Calculated properties

compound, space group, system, functional, result, experimental value
SrMnN2, I-42d, -, r2SCAN, incompressibility 114 GPa, -
HfMgZn₂, "P4/mmm, No. 123", -, r2SCAN, density ρ 7.97 g cm⁻³; formation energy with respect to competing phases 61 meV per atom; cohesion energy 2.91 eV atom⁻¹; electronic DOS g(EF) 0.41 per eV per atom, -
GePt₃, "I4/mcm, No. 140", -, r2SCAN, calculated Eg 0.00 eV, -
As₄SiV₄, "Pmmn, No. 59", -, r²SCAN+rVV10, largest atomic magnetic moment 0.73 μB; saturation magnetization 0.00 T; abs(P(EF)) 7 %, -
Ti5Co2AlC5, P4/mmm, -, PBEsol, average volume per atom 10.3 A^3/atom, -
NaO₅SmU, "P2₁/c, No. 14", -, r2SCAN, heat of formation -3.27 eV atom⁻¹, -
Cu₂MnO₆Ti, "P1̄, No. 2", -, r²SCAN+U, heat of formation -1.84 eV atom⁻¹, -
SbSeI, Pnma, -, r²SCAN+rVV10, shear modulus μ 11 GPa; Young modulus 28 GPa, -
IrLaO₅Y, "P2/m, No. 10", -, r2SCAN, heat of formation -2.69 eV atom⁻¹, -
GaO₆Sb₃, "P1̄, No. 2", -, r²SCAN+rVV10, density ρ 5.32 g cm⁻³; formation energy with respect to competing phases 111 meV per atom; cohesion energy 4.36 eV atom⁻¹, -
BCr₃Fe₃Si₂, "P6̄2m, No. 189", -, r2SCAN, magnetic moment per atom 0.00 μ_B/atom, -
CMnNb₃, "P4/nmm, No. 129", -, r2SCAN, density ρ 7.79 g cm⁻³; formation energy with respect to competing phases 169 meV per atom; cohesion energy 6.22 eV atom⁻¹; electronic DOS g(EF) 0.51 per eV per atom, -
C₃Cr₆GaLiMg, "Ama2, No. 40", pair: Li Mg, "PET-OMATPES, in a cluster expansion on structures that the potential relaxed and DFT didn't", order–disorder temperature TOD from a cluster expansion (CE) of ML-potential energies 270 K; complete disordering temperature (MLIP-based cluster expansion) 300 K; proportion of antisites at 1000 K predicted by a cluster expansion of machine learning interatomic potential energies 50 %; chemical ordering energy from a cluster expansion fitted to a machine-learning potential 4 meV per atom, -
H₆O₁₂P₃Sc, "R3c, No. 161", (112̄0) surface, r²SCAN+rVV10, surface energy per unit area 0.26 J m-2, -
HfO₄Pd, "Pca2₁, No. 29", -, r2SCAN, density ρ 8.54 g cm⁻³; formation energy with respect to competing phases 51 meV per atom; cohesion energy 5.71 eV atom⁻¹, -
FeGe, Cmcm, -, r2SCAN, incompressibility 105 GPa, "FeGe (cubic B20, P213): bulk modulus 147 GPa (82 K, high-pressure synchrotron powder diffraction)"
Ti2AuZnSb3, P21/m, -, r²SCAN+rVV10, density ρ 8.52 g cm⁻³; formation energy with respect to competing phases 51 meV per atom; cohesion energy 3.76 eV atom⁻¹; electronic DOS g(EF) 0.23 per eV per atom, -
NaSe₂Ti, "R3̄m, No. 166", -, r2SCAN, shear modulus μ 34 GPa; Young modulus 83 GPa, -
WGe2, I4/mmm, (001) surface, r2SCAN, work function Φ 4.58 eV, -
Al₈Fe₄La, "I4/mmm, No. 139", -, r2SCAN, average volume per atom 15.3 A^3/atom, -
Cu7Ni2H6Si12CO38, P-1, -, r²SCAN+U+rVV10, heat of formation -2.13 eV atom⁻¹, -
Cu₄MoO₅, "P4/nmm, No. 129", -, r2SCAN, heat of formation -1.01 eV atom⁻¹, -
SrVN2, P4/nmm, "u: 3.0, double counting: following, bands: pbesol, kelvin: 600", "PBEsol+DMFT at 600 K with U = 3 eV, paramagnetic", "DMFT spectral gap in the paramagnetic state 0.0 eV; DMFT quasiparticle mass enhancement m*/mb 2.56; electronic specific heat coefficient γ per formula unit from dynamical mean-field theory 20.4 mJ/(mol K²); largest long-time local moment (z component, paramagnetic DMFT) 0.74 μB; largest instantaneous local magnetic moment along one axis from DMFT 1.70 μB", -
InO₄RhSr, "P2₁/c, No. 14", -, r2SCAN, average volume per atom 12.4 A^3/atom, -